## NiSi (P63/mmc, hexagonal)
LDA results
density of states within about 0.2 eV of the Fermi level: 0.505 states/eV per atom
mean Fermi velocity: 6.811 10⁵ m/s

## In3P2As (P3m1)
GFN1-xTB (tight binding) results
bulk modulus: 62 GPa

## ordered Sc0.5In0.25Al0.25N (P2/m, monoclinic)
MACE-MPA-0+D3(BJ) (machine-learned potential) results
remark: without LO-TO splitting
highest zone-center phonon: 638 cm⁻¹

## HfPtSe2Te2, sheet
PBEsol results
remark: doubtful
electron affinity: 4.52 eV

## NaNbO2S (P4/mmm, tetragonal), pressure: 5 GPa
PBEsol results
change in volume: -3.327 %

## MgCo6Ge3Si3 (P-6m2, hexagonal), pressure: 6 GPa
PBE results
lattice constant a: 4.941 Å
lattice constant c: 7.489 Å
density: 7.133 g/cm³
mean distance to the nearest neighbour: 2.363 Å
shortest distance from Mg to its first shell of neighbours: 2.528 Å
longest distance from Mg to its first shell of neighbours: 2.528 Å

## LaRh2InSn (I4mm)
MACE-MPA-0 (machine-learned potential) results
volume: 22.9 Å³ per atom

## ordered Ga0.25Al0.75As (Pm, monoclinic), sheared by +2.25% between the [001] and [100] axes
PBEsol+D3(BJ) results
hole mass (harmonic mean over directions): 0.200 m_e

## AuBiH4 (Cmmm), at 6 GPa
PBE+D3(BJ) results
remark: doubtful
lattice constant c: 3.291 Å
mean distance to the nearest neighbour: 1.871 Å

## Ni2GeSi (P21/m), +1% biaxial strain in the (001) plane
PBEsol results
longest distance from Ge to its first shell of neighbours: 2.800 Å
strain normal to the (001) plane: -1.028 %

## CoPd3Si4 (Pm, monoclinic), pressure: 8 GPa
r2SCAN results
density of states within about 0.2 eV of the Fermi level: 0.262 states/eV per atom

## wurtzite CdTe (P63mc), -3% biaxial strain in the (0001) plane
HSE06@PBE results
computed band gap: 1.25 eV
expt.: CdTe (wurtzite, P63mc): band gap = 1.53 eV (nanostructure, micro-photoluminescence)

## InAlO3 (R3c), -0.75% uniaxial strain along [1-100]
PET-OMAD-S (machine-learned potential) results
energy relative to the unstrained cell: 0.501 meV/atom
uniaxial stress, positive in tension: -2.118 GPa

## Ti2WN3 (Immm, orthorhombic)
PBEsol results
density of states within about 0.2 eV of the Fermi level: 0.440 states/eV per atom

## MoReS4 (P-6m2, hexagonal)
PBE+D3(BJ) results
lattice constant a: 3.138 Å
lattice constant c: 11.93 Å
density: 6.699 g/cm³
mean distance to the nearest neighbour: 2.398 Å

## ordered Zr0.75Hf0.25O2 (Amm2, orthorhombic)
PBEsol results
volume: 11.0 Å³ per atom

## In2GaPAs2 (Imm2)
PBEsol results
computed band gap: 0.00 eV

## In2TeS (Fmmm), +1.6% uniaxial strain along [001]
r2SCAN results
longest distance from S to its first shell of neighbours: 2.507 Å
mean transverse strain: -0.330 %

## PbBiFeTiO6 (Imm2, orthorhombic)
r2SCAN results
longest distance from Bi to its first shell of neighbours: 2.274 Å

## Bi2O2Se (I4/mmm, tetragonal), pressure: 1.5 GPa
PBE results
electron effective mass: 0.16 electron masses
expt.: Bi2O2Se (body-centred tetragonal, I4/mmm) at ambient pressure: electron mass = 0.14 m_e (single crystal, in the basal plane, 10 K, ARPES)

## BiCl3, sheet, -0.8% in-plane uniaxial strain perpendicular to the shortest lattice vector
PBE results
electron effective mass: 0.79 electron masses

## ordered AlP0.8As0.2 (I-4, tetragonal), uniaxial [001] strain of +2.4%, laterally clamped
HSE06@PBE results
computed smallest direct gap: 2.601 eV

## CuGaS2 (P4/mmm, tetragonal), uniaxial [001] strain of +3%
CHGNet 0.3.0 (machine-learned potential) results
energy relative to the unstrained cell: 6.215 meV/atom
uniaxial stress, positive in tension: 3.721 GPa

## cubic CsPbBr3 (Pm-3m, cubic), biaxial ε∥ = -2%, (111) plane
AM05 results
energy relative to the unstrained cell: 2.158 meV/atom
mean in-plane stress, positive in tension: -0.399 GPa